Computed values

| Crystal | Symmetry | System | Theory | Remark | Result | experiment |
|---|---|---|---|---|---|---|
| Au₂PdSn₂Sb | #115 | - | LAK | doubtful: it includes the strain energy of another functional's geometry | formation energy per atom 0.10 eV atom⁻¹ | - |
| rhombohedral indium oxide | - | sheared by +3% between the [11̄00] and [0001] axes | r2SCAN | without LO-TO splitting | ω_max(Γ) 614 cm^-1 | unstrained In2O3 (R-3c): highest zone-centre phonon 590.3 cm⁻¹ (powder, room-temperature Raman scattering) |
| chalcopyrite copper gallium diselenide | #122 | ε_biax = +1.5% in the (001) plane | PET-OMat-S (machine-learned potential) | - | total energy per atom referenced to zero strain 2.311 meV per atom; half-trace of the in-plane stress tensor (compression negative) 1.090 GPa | - |
| α-AgF2 | Pbca | -3% uniaxial strain along [100] | rVV10 | - | DOS within ~0.4 eV of E_F 0.559 states/eV per atom | - |
| GaCu₂InO₄ | #164 | - | MACE-MPA-0 (machine-learned potential) | - | bulk modulus 129 GPa | - |
| La₂MoN₂O₂ | #187 | - | HSE06+D3(BJ) | - | calculated VBM–CBM gap 0.00 eV | - |
| Tl2ZnZrS4 | C2/m | - | PBE | - | lattice constant a 15.03 angstrom; lattice constant b 3.713 angstrom; unit-cell parameter c 6.862 angstrom; density ρ 6.054 g/cm³; mean distance to the closest neighbouring atom 2.650 angstrom; lattice parameter β (conventional cell) 96.42 degrees | - |
| TiSn₂S₃Se₃ | - | free-standing 2D crystal | WC | doubtful | work function φ 5.97 eV | - |
| CuAu-ordered GaInP2 | P-4m2 | - | PBEsol | - | lattice constant a 3.988 angstrom; unit-cell parameter c 5.690 angstrom; density ρ 4.522 g/cm³; mean distance to the closest neighbouring atom 2.417 angstrom; minimum first-shell distance around P 2.382 angstrom; longest center-to-vertex distance in the P coordination polyhedron 2.522 angstrom | - |
| LiTaF₃ | #194 | uniaxial [11̄00] strain of -0.8% | r2SCAN | - | DOS within ~0.2 eV of E_F 0.967 states/eV per atom; total energy per atom referenced to zero strain -0.003 meV per atom; σ_uniaxial (tensile > 0) 0.010 GPa | - |
| WRuO₄ | #65 | ε_biax = +1% in the (010) plane | PET-MAD-S 1.6 (machine-learned potential) | - | total energy per atom referenced to zero strain 3.693 meV per atom; half-trace of the in-plane stress tensor (compression negative) 5.341 GPa | - |
| WMo₂Si₆ | #21 | uniaxial [001] strain of -2.4% | PBE0 | - | calculated VBM–CBM gap 1.03 eV | - |
| PZT 50/50 (Pb₂ZrTiO₆) | #107 | - | SevenNet-0 (machine-learned potential) | - | V/N 14.2 Å³/atom | - |
| CdVO₂Se | #123 | - | PET-OMat-S (machine-learned potential) | without LO-TO splitting | ω_max(Γ) 469 cm^-1 | - |
| ScGa3O6 | Cm | +3% biaxial strain in the (001) plane | LDA | - | calculated minimum direct band gap 2.438 eV | - |
| HgSnGeO | R3m | - | HSEsol | - | calculated VBM–CBM gap 0.00 eV | - |
| β-pyrochlore CsOs₂O₆ | - | - | r2SCAN | - | lattice constant a 10.19 angstrom; density ρ 7.649 g/cm³; mean distance to the closest neighbouring atom 2.055 angstrom | a = 10.149 Å (β-pyrochlore) |
| TaVO₅ | #11 | uniaxial [100] strain of -1% | r2SCAN | doubtful: the cell's symmetry or starting geometry may have kept it from a lower structure | minimum first-shell distance around Ta 1.902 angstrom | - |
| Nb₂CN | #166 | ε_biax = -1.5% in the (0001) plane | PBEsol | doubtful | total energy per atom referenced to zero strain 8.209 meV per atom | - |
| InGaAlAs₃ | #8 | uniaxial [001] strain of -0.5% | PBEsol | - | calculated minimum direct band gap 0.536 eV | - |
| lutetium monosulfide (LuS) | #194 | - | PBE | - | DOS within ~0.2 eV of E_F 0.603 states/eV per atom; avg. Fermi velocity v_F 4.590 10⁵ m/s; energy relative to the rock-salt phase 87.64 meV per atom | - |
| CaSc₂TiO₆ | #44 | - | PBEsol | - | static dielectric constant κ 28.3 | - |
| LaAu₂ | #74 | - | PBEsol | - | lattice constant a 4.647 angstrom; lattice constant b 7.140 angstrom; unit-cell parameter c 8.288 angstrom; density ρ 12.87 g/cm³; mean distance to the closest neighbouring atom 2.898 angstrom | - |
| manganese silicon nitride (MnSiN₂) | #33 | - | PET-OMat-S (machine-learned potential) | - | V/N 11.1 Å³/atom | volume 10.89 Å³/atom (diffraction) |